Calculated properties

- Bi3As5Te6 in Pm, -2% biaxial strain in the (001) plane: MACE-MPA-0+D3(BJ) (machine-learned potential) V/N 28.2 Å^3/atom
- Ti2V4MoWC4 in Cm: DFT (PBEsol) formation energy per atom -0.51 eV/atom
- Ca₃Ag₂Ga in P4/mmm, tetragonal: HISS (remark: doubtful) single-crystal elastic constant C11 54.08 GPa, single-crystal elastic constant C12 21.96 GPa, single-crystal elastic constant C33 52.13 GPa
- CaMgGe in P-62m: SOGGA11 V/N 24.9 Å^3/atom
- LiNi₅ in Cmmm, orthorhombic: PBEsol+SOC density of states N(E) averaged over approximately EF ± 0.2 eV 1.264 states/eV per atom, maximum local spin moment 0.533 Bohr magnetons, maximum magnitude of the site-projected orbital moment 0.052 Bohr magnetons
- Ba2ScFeO6 in P4/mmm, P4/mmm order with 67% unlike pairs: hybrid DFT (HSE06) maximum local spin moment 3.193 Bohr magnetons
- NbNi₇ in Fm-3m, cubic: DFT (PBEsol) V/N 11.2 Å^3/atom
- Y₅HfN₆ in C2/m, monoclinic: hybrid DFT (HSE06) computed band gap Eg 0.00 eV
- Cu2HgSc2S5 in Cm: MACE-MPA-0 (machine-learned potential) (remark: without LO-TO splitting) maximum zone-center phonon frequency (no LO-TO splitting) 350 cm^-1
- potassium astatide in P6₃/mmc, hexagonal: HSE06+BSE binding energy Eb of the lowest-energy direct exciton 0.779 eV, optical gap (lowest bright exciton) 3.134 eV, refractive index n at 589 nm with electron-hole interaction 1.972
- MnIr₂Sn₄ in R-3m, rhombohedral, constrained to the MnIr₂Al₄ lattice: PBEsol+DMFT computed band gap Eg 0.00 eV
- ZrTa4Mo in Amm2: MACE-MPA-0 (machine-learned potential) formation energy per atom 0.04 eV/atom
- potassium tetratitanate in C2/m, monoclinic: DD-r2SCANH computed band gap Eg 5.97 eV; vs lab value: band gap 3.54 eV (optical absorption edge)
- NaHgSe in C2/m, monoclinic: DFT (PBEsol) V/N 27.5 Å^3/atom
- TaW₃Se₈ in P-6m2, hexagonal, uniaxially strained by +1% along [11-20]: HSE06+D3(BJ) computed band gap Eg 0.00 eV
- PbCdSe2 in P3m1: DFT (PBEsol) computed direct band gap 1.523 eV
- wolframite-type iron tungstate, (001) biaxial strain, ε = +0.75%: MACE-MPA-0 (machine-learned potential) V/N 12.2 Å^3/atom; vs lab value: unstrained FeWO4 (P2/c): volume 11.13 Å³/atom (diffraction)
- Ge₂HgS₂Te in P-3m1, trigonal: PET-MAD-S 1.6 (machine-learned potential) V/N 22.4 Å^3/atom
- MgTi₂O₄ in Fd-3m, cubic, uniaxially strained by -2.4% along [111]: DFT (r2SCAN) computed band gap Eg 0.00 eV
- Cd2Hg2SeTe3 in P1: DFT (r2SCAN) V/N 33.9 Å^3/atom
- Ga₃AlSe₂S₂ in P3m1, trigonal, uniaxially strained by -1.2% along [1-100]: HSE06+D3 computed band gap Eg 2.13 eV
- Hg₂Zn₅Te₇ in I-4m2, tetragonal: MACE-MPA-0+D3(BJ) (machine-learned potential) G_VRH 17.36 GPa, Young's modulus E in the Hill approximation 46.56 GPa, single-crystal elastic constant C11 77.21 GPa, single-crystal elastic constant C12 25.90 GPa, single-crystal elastic constant C13 42.45 GPa, single-crystal elastic constant C33 63.00 GPa
- C₉H₁₁NS₃ in P1, triclinic: HSE06+BSE binding energy Eb of the lowest-energy direct exciton 2.162 eV, optical gap (lowest bright exciton) 2.893 eV
- Si₃GeC₆ in Cm, monoclinic, +2.4% strain along the [100] axis, no transverse cell relaxation: DFT (r2SCAN) ⟨dNN⟩ 1.736 Å, min. Si–1NN distance 1.881 Å, first-shell Si bond distance (max.) 2.000 Å